Calculated properties

GGA-PBEsol run on Pt2Sr (space group #227) finished: volume = 19.4 Å³/atom
HSE run on ZnAuAgMgCa (space group #20) finished: volume = 21.8 Å³/atom
SCAN run on bcc gold finished: volume = 17.1 Å³/atom [observed: Au (Fm-3m): volume 16.88 Å³/atom (293 K, diffraction)]
r²SCAN+D3(BJ) run on Ag3ZnPt4La2 (space group #21) finished: volume = 20.1 Å³/atom
PBE0+SOC run on B3P2Sb (space group #115) finished: volume = 13.5 Å³/atom
LDA run on Cs4Br2IClF4 (space group Amm2) finished: volume = 28.1 Å³/atom
HSE run on pyrite-type platinum dibismuthide finished: volume = 25.4 Å³/atom [observed: volume 25.09 Å³/atom (diffraction)]
r²SCAN run on AlB2-type MgB2 (space group P6/mmm) finished: volume = 9.6 Å³/atom [observed: volume 9.68 Å³/atom (diffraction)]